Simulation summary

formula; symmetry; system; theory; result; experimental value
NbFe4Rh; F-43m; two-up, two-down spin sequence; SCAN+rVV10; theoretical band gap E_g 0.00 eV; -
TiNbPt10; C2/m; -; PBEsol; density of states N(E) averaged over approximately E_F ± 0.4 eV 0.798 states/eV per atom; -
Zr3N; P6322; in the unit cell of Ti3N; r2SCAN; density of states N(E) averaged over approximately E_F ± 0.2 eV 0.926 states/eV per atom; -
RbKCdO2; I4mm; -3% biaxial strain in the (001) plane; HSE06; theoretical band gap E_g 2.98 eV; -
CaPb2S3; P-3m1; -; SevenNet-0 (machine-learned potential); mean atomic volume 25.9 Å^3/atom; -
TmCuGe; P63mc; +2.4% uniaxial strain along [11-20], other dimensions held; PBEsol; "average nearest-neighbor distance 2.606 Å; shortest center-to-vertex distance in the Cu coordination polyhedron 2.437 Å; largest Cu–ligand distance in the first coordination shell 2.464 Å"; -
Ti2SnSe6; P-31m; -; r²SCAN+D3(BJ); "elastic stiffness coefficient c33 33.51 GPa; elastic stiffness coefficient c44 11.49 GPa; VRH Poisson's ratio 0.270"; -
C23H25NO4; P-1; P = 1 GPa; HSE06+D3; theoretical band gap E_g 2.63 eV; -
Zr3TaNb8; R3m; -0.5% (10-10) biaxial strain; r2SCAN; "density of states N(E) averaged over approximately E_F ± 0.4 eV 1.456 states/eV per atom; E(ε) − E(0) 0.443 meV atom⁻¹; average in-plane stress (tensile positive) -0.743 GPa"; -
P; R-3m; +1.2% [0001] uniaxial strain; LDA; mean atomic volume 22.0 Å^3/atom; unstrained P (Cmce): volume = 19.03 Å³/atom (293 K, diffraction)
ordered Li3Ba2Ta0.5Nb0.5N4; C2; -; LC-ωPBE; "theoretical lowest direct band-gap energy E_dir 8.734 eV; median optical transition energy 12.39 eV"; -
Co2Ni9As; P4/mmm; -; PET-OMat-S (machine-learned potential); "elastic stiffness coefficient c44 96.68 GPa; VRH Poisson's ratio 0.320; speed of sound (longitudinal, polycrystalline) 5.656 km/s; aggregate shear-wave velocity V_S 2.910 km/s; θ_D from elastic constants 435.6 K"; -
ordered In0.625Ga0.375P0.5As0.5; Cm; +0.5% (010) biaxial strain; r2SCAN; theoretical band gap E_g 0.59 eV; -
Fe5Si7; I4mm; -; MS-PBEl; magnetization M 0.42 Bohr magnetons per atom; -
C6H14O5; C2; P = 3 GPa; HISS; "theoretical lowest direct band-gap energy E_dir 8.750 eV; hole effective mass (harmonic mean over directions) 1.749 m_e"; -
B1 ScN; -; +1% (001) biaxial strain; LDA; minimum optical phonon frequency ω_min at the Γ point (imaginary modes negative) 285.5 cm⁻¹; -